When monoclinic GeSe2 [P2_1/c, no. 14] is calculated with rev-vdW-DF2, the mean atomic volume is 28 Å³ per atom.

As measured, unstrained Ti2Sn (P63/mmc) has a volume of 17.81 Å³/atom (diffraction). When hexagonal Ti2Sn [P6_3/mmc, no. 194] (+1.2% (10-10) biaxial strain) is calculated with r²SCAN+SOC, the mean atomic volume is 18 Å³ per atom.

When monoclinic LiNaBi2Te4 [P2/m, no. 10] is calculated with DFT-PBEsol, the mean atomic volume is 30 Å³ per atom.

We ran DFT (LDA) on tetragonal TaIr3Mg2 [P4/mmm, no. 123] (at 5 gigapascals) and found that its mean atomic volume is 14 Å³ per atom.

Experiment gives NbPt2 (Immm) a volume of 15.60 Å³/atom (diffraction). We ran SOGGA on orthorhombic NbPt2 [Immm, no. 71] and found that its mean atomic volume is 15 Å³ per atom.

Measurements on YB12 (Fm-3m) find a volume of 8.11 Å³/atom (diffraction). When cubic YB12 [Fm-3m, no. 225] is calculated with DFT-PBEsol, the mean atomic volume is 8 Å³ per atom.

When orthorhombic CaNiGe2 [Cmcm, no. 63] is calculated with hybrid DFT (HSE06), the mean atomic volume is 18 Å³ per atom.

We ran CHGNet 0.3.0 (machine-learned potential) on monoclinic VFe5S8 [Pm, no. 6] (-2.4% (001) biaxial strain) and found that its mean atomic volume is 16 Å³ per atom.

We ran rev-vdW-DF2 on rhombohedral As10Te3 [R-3m, no. 166] (at 3 gigapascals) and found that its mean atomic volume is 23 Å³ per atom.

We ran MACE-MPA-0 (machine-learned potential) on trigonal ScNb3C2P2 [P3m1, no. 156] and found that its mean atomic volume is 14 Å³ per atom.

We ran GAM on Hg3TeSe2 [Cmc21] (-2% uniaxial strain along [001]) and found that its mean atomic volume is 35 Å³ per atom.

When tetragonal LaAgF4 [P4/mmm, no. 123] is calculated with WC, the mean atomic volume is 16 Å³ per atom.